Calculated properties

We ran DFT-PBE on Al5GaInAs7 (Cm, No. 8) and found that its volume is 24.3 Å³ per atom.
We ran PBE+U on IrNiSr3O6 (R-3c, No. 167) and found that its volume is 13.9 Å³ per atom.
As measured, SnNi2Mn (Fm-3m) has a volume of 13.85 Å³/atom (diffraction). We ran DFT-PBEsol on L21 SnNi2Mn and found that its volume is 13.3 Å³ per atom.
We ran rigid-ion Morse (force field) on Sn2GeSiO8 (Pm, No. 6) (+3% isotropic strain within the (001) plane) and found that its volume is 10.7 Å³ per atom.
We ran PET-OMat-S (machine-learned potential) on ordered Ge0.5Si0.5O2 (P321, No. 150) (+1% isotropic strain within the (0001) plane) and found that its volume is 17.5 Å³ per atom.
We ran rVV10 on SnTiPb2O6 (P4mm, No. 99) (-1% axial strain in the [110] direction) and found that its volume is 14.5 Å³ per atom.
We ran r2SCAN+rVV10 on HfSiC2 (P-6m2, No. 187) and found that its volume is 13.0 Å³ per atom.
When NiCo4Si10 (Immm, No. 71) (at 8 GPa) is calculated with DFT (LDA), the volume is 11.8 Å³ per atom.
We ran DFT-PBEsol on Ag2RhRu (P4/mmm, No. 123) and found that its volume is 15.2 Å³ per atom.
When Nb3Al3C4 (P-3m1, No. 164) (at 5 GPa) is calculated with DFT-PBEsol, the volume is 12.2 Å³ per atom.
When Zr2BaSrO6 (Amm2, No. 38) is calculated with SevenNet-0+D3(BJ) (machine-learned potential), the volume is 14.9 Å³ per atom.
Measurements on GaInO3 (P63/mmc) find a volume of 11.42 Å³/atom (diffraction). We ran DFT-PBE on GaInO3 (R3c, No. 161) and found that its volume is 11.6 Å³ per atom.